[GGA-PBEsol] AgAl3As2Se2 (space group P-4m2): V/N = 23.5 Å3/atom
[DFT-LDA] GaRuSr2 (space group R3m), at 1.5 gigapascals: V/N = 28.9 Å3/atom
[DFT-LDA] zirconium monotelluride (space group P4/nmm): V/N = 23.3 Å3/atom; vs experiment: ZrTe (P-6m2): volume = 23.68 Å³/atom (diffraction)
[HSE06 hybrid DFT] In3PdSr2 (space group Cm): V/N = 28.0 Å3/atom
[r2SCAN+rVV10] Cl6KRbSn (space group P3m1): V/N = 27.3 Å3/atom
[PET-OMAD-S (machine-learned potential)] Ca3In2O6 (space group I4/mmm), at 6 gigapascals: V/N = 13.7 Å3/atom
[PET-OMat-S (machine-learned potential)] hcp cadmium, at 1.5 gigapascals (remark: doubtful: it relaxed to a cell whose proportions differ from the given one's by over 8%): V/N = 21.9 Å3/atom; vs experiment: Cd (P63/mmc) at ambient pressure: volume = 21.59 Å³/atom (diffraction)
[DFT-LDA] CdPbSb4Sn2 (space group I-4): V/N = 36.2 Å3/atom